Computed values

| formula | space group | case | experimental value | functional | atomic volume [Å^3/atom] |
|---|---|---|---|---|---|
| intermetallic Be2AlRh3 | P-3m1, #164 | - | - | PET-OMAD-S (machine-learned potential) | 11.4 |
| delafossite AgInO2 | - | -1% isotropic strain within the (0001) plane | unstrained AgInO2 (R-3m): volume = 14.63 Å³/atom (diffraction) | PBEsol | 14.4 |
| hcp Sc | - | - | volume = 24.97 Å³/atom (diffraction) | PBE | 24.7 |
| rocksalt PbTe | - | - | volume = 33.90 Å³/atom (diffraction) | PBEsol | 33.3 |
| body-centered cubic Mo | - | - | volume = 15.58 Å³/atom (diffraction) | PBE | 15.8 |
| wurtzite ZnTe | - | - | volume = 27.59 Å³/atom (diffraction) | LDA | 27.7 |
| maldonite (Au2Bi) | - | at a pressure of 6 GPa | Au2Bi (Fd-3m) at ambient pressure: volume = 20.87 Å³/atom (diffraction) | PBEsol | 20.0 |
| Ti3Sb | Pm-3n | - | volume = 17.76 Å³/atom (diffraction) | rev-vdW-DF2 | 17.4 |
| 3C-SiC | F-43m | -1.2% biaxial strain in the (001) plane | unstrained SiC (F-43m): volume = 10.35 Å³/atom (diffraction) | PET-OMAD-S (machine-learned potential) | 10.2 |
| hafnium tantalum carbide HfTa2C3 | I4/mmm, #139 | - | - | r2SCAN | 11.5 |
| ordered Ge0.5Si0.5C | P-6m2, #187 | uniaxial [1-100] strain of -1% | - | PBE+D3(BJ) | 14.3 |
| AlB2-type YB2 | - | -1.2% isotropic strain within the (0001) plane | unstrained YB2 (P6/mmm): volume = 12.12 Å³/atom (diffraction) | WC | 11.7 |
| zincblende AlAs | F-43m, #216 | uniaxial [111] strain of +0.75% | unstrained AlAs (F-43m): volume = 22.67 Å³/atom (diffraction) | PBE | 23.6 |
| cubic BP | - | -2.4% isotropic strain within the (001) plane | unstrained BP (F-43m): volume = 11.77 Å³/atom (diffraction) | PBEsol+D3(BJ) | 10.9 |
| β-PbO2 | P42/mnm, #136 | - | volume = 13.87 Å³/atom (diffraction) | PBE+D3 | 14.9 |
| intermetallic TaAl2 | I4/mmm, #139 | - | - | PBEsol | 16.4 |
| wurtzite GaN | P63mc, #186 | - | volume = 11.52 Å³/atom (diffraction) | PBE+rVV10L | 11.7 |
| Ba2CuO2Cl | R-3m, #166 | uniaxial [0001] strain of +0.5% | unstrained Ba2CuO2Cl (R-3m): volume = 24.99 Å³/atom (diffraction) | PBEsol | 24.3 |
| B6P | R-3m | +2.4% biaxial strain in the (0001) plane | - | r2SCAN | 9.1 |
| CsCl-type RuGa | - | - | volume = 13.64 Å³/atom (diffraction) | PW91 | 14.0 |
| cubic BaF2 | - | - | volume = 19.86 Å³/atom (diffraction) | PET-OMAD-S (machine-learned potential) | 19.5 |
| ε-TiH2 | I4/mmm | at 2.5 GPa | TiH2 (I4/mmm) at ambient pressure: volume = 7.25 Å³/atom (diffraction) | r2SCAN | 7.0 |
| Si3C | P-4m2, #115 | - | - | PET-OMAD-S (machine-learned potential) | 14.6 |
| HfSiC2 | R3m | +2% uniaxial strain along [0001] | - | MACE-MPA-0 (machine-learned potential) | 13.6 |